DFT results

Stillinger-Weber (force field) gives CdZn5STe5 (P3m1) (remark: without LO-TO splitting) a highest phonon wavenumber at q = 0 (without LO–TO splitting) of 391 cm^-1.
PBE0@PBE gives ordered MoS0.25Se1.25Te0.5 (P3m1) (+0.8% (0001) biaxial strain) a computed minimum direct energy gap of 2.194 eV.
DFT (PBEsol) gives CrNiSb (P-62m) (+1% (0001) biaxial strain) a unit-cell edge length a of 6.510 Å, a c lattice constant of 3.827 Å, a mass density of 8.245 g/cm3, a mean nearest-neighbour distance of 2.557 Å, a shortest Sb nearest-neighbour distance of 2.484 Å and a first-shell Sb bond distance (max.) of 2.740 Å.
DFT (PBE) predicts that Ga3Al3N5As (Cm) (+2% biaxial strain in the (001) plane, other dimensions held) has a computed E_gap of 0.00 eV.
HSE03 gives 1T-HfSe2 a computed minimum direct energy gap of 1.979 eV. In experiments on it, the smallest direct gap is 2.02 eV (1T, reflectivity).
DFT (PBEsol) gives BiScO3 (P4mm) (under 8 GPa) a computed minimum direct energy gap of 2.186 eV.
DFT (LDA) gives ordered InAs0.75P0.25 (P-43m) (remark: doubtful) a lowest q = 0 optical phonon frequency ν_opt (minus sign if imaginary) of 51.99 cm^-1.
WC+SOC gives bct Sn (I4/mmm) (under uniaxial strain of -1.2% in the [100] direction) a density of electronic states g(E) within roughly 0.2 eV on either side of the Fermi level of 0.558 states/eV per atom and a Fermi-surface average of vF of 14.51 10⁵ m/s.
DFT (PBEsol) gives ordered W0.5Mo0.5O3 (P2_1/m) (-0.5% (001) biaxial strain) a mean atomic volume of 13.9 A^3/atom.
WC gives LiV2O4 (Fd-3m) a net spin moment of 0.36 μB/atom.
DFT (PBE) gives YAl2N3 (P-3m1) a mass density of 4.865 g/cm3, a mean nearest-neighbour distance of 2.154 Å, a unit-cell edge length a of 3.106 Å, a c lattice constant of 7.554 Å and an Al-site bond length averaged over the 6 nearest neighbours of 2.126 Å.
DFT (LDA) gives Mo2GeC (P3m1) a Fermi-surface average of vF of 1.579 10⁵ m/s.